Calculated properties

formula, symmetry, system, method, result, experimental value
SbBP2, P3m1, -, PBE+D3(BJ), lattice constant a 3.404 Å; lattice constant c 19.86 Å; density 4.863 g/cm³; mean distance to the nearest neighbour 2.229 Å, -
CoP4, Immm, -, PBEsol, lattice constant a 3.289 Å; lattice constant b 4.856 Å; lattice constant c 9.076 Å; density 4.189 g/cm³; mean distance to the nearest neighbour 2.309 Å; shortest distance from Co to its first shell of neighbours 2.317 Å, -
BaCa3Mn4F16, Cm, -, PBE+U, lattice constant a 19.34 Å; lattice constant b 4.099 Å; lattice constant c 11.18 Å; β of the conventional cell 124.9 °, -
Os, P63/mmc, at 2.5 GPa, r2SCAN, lattice constant a 2.735 Å; lattice constant c 4.314 Å; density 22.61 g/cm³; mean distance to the nearest neighbour 2.673 Å; shortest distance from Os to its first shell of neighbours 2.673 Å; longest distance from Os to its first shell of neighbours 2.735 Å, "Os (P63/mmc) at ambient pressure: density = 22.6 g/cm³ (293 K, given as specific gravity); Os (hexagonal, P63/mmc) at ambient pressure: a = 2.734 Å (298 K)"
BaPbTi2O6, Amm2, at 9 GPa, PBEsol, lattice constant a 7.771 Å; lattice constant b 5.519 Å; lattice constant c 5.529 Å; density 7.510 g/cm³; mean distance to the nearest neighbour 2.052 Å; shortest distance from Pb to its first shell of neighbours 2.572 Å, -
CaCO3, Ama2, +2% biaxial strain in the (001) plane, PBE, lattice constant a 8.697 Å; lattice constant b 6.678 Å; lattice constant c 4.496 Å; density 2.546 g/cm³; mean distance to the nearest neighbour 1.513 Å; shortest distance from Ca to its first shell of neighbours 2.367 Å, "CaCO3 (Ama2): a = 8.491, b = 6.391, c = 4.503 Å (diffraction, on the paper's own axes); unstrained CaCO3 (trigonal (marble), R-3c): density = 2.71 g/cm³"
LaLuO3, P3m1, +2% biaxial strain in the (0001) plane, PBEsol, lattice constant a 3.823 Å; lattice constant c 5.735 Å; density 8.279 g/cm³; mean distance to the nearest neighbour 2.276 Å; shortest distance from La to its first shell of neighbours 2.352 Å; longest distance from La to its first shell of neighbours 2.588 Å, -
TiRuTe, F-43m, -, r2SCAN, lattice constant a 6.106 Å; density 8.069 g/cm³; mean distance to the nearest neighbour 2.644 Å; shortest distance from Ru to its first shell of neighbours 2.644 Å; longest distance from Ru to its first shell of neighbours 2.644 Å, -
ZrGeO4, Cmmm, at 4.5 GPa, PBEsol, lattice constant a 6.490 Å; lattice constant b 6.626 Å; lattice constant c 3.046 Å; density 5.777 g/cm³; mean distance to the nearest neighbour 1.928 Å; shortest distance from Zr to its first shell of neighbours 2.050 Å, -
Zn4SSe3, Pmm2, at 2 GPa, rev-vdW-DF2, lattice constant a 3.574 Å; lattice constant b 3.604 Å; lattice constant c 12.17 Å; density 5.617 g/cm³; mean distance to the nearest neighbour 2.506 Å; shortest distance from Se to its first shell of neighbours 2.544 Å, -
NaMoO3, Pm-3m, -, LDA, lattice constant a 3.836 Å; density 4.912 g/cm³; mean distance to the nearest neighbour 2.077 Å, -
SnGeSb4Te8, Cm, +1.2% biaxial strain in the (001) plane, PBEsol, lattice constant a 13.76 Å; lattice constant b 6.104 Å; lattice constant c 12.16 Å; density 6.159 g/cm³; mean distance to the nearest neighbour 2.882 Å; shortest distance from Sn to its first shell of neighbours 2.890 Å, -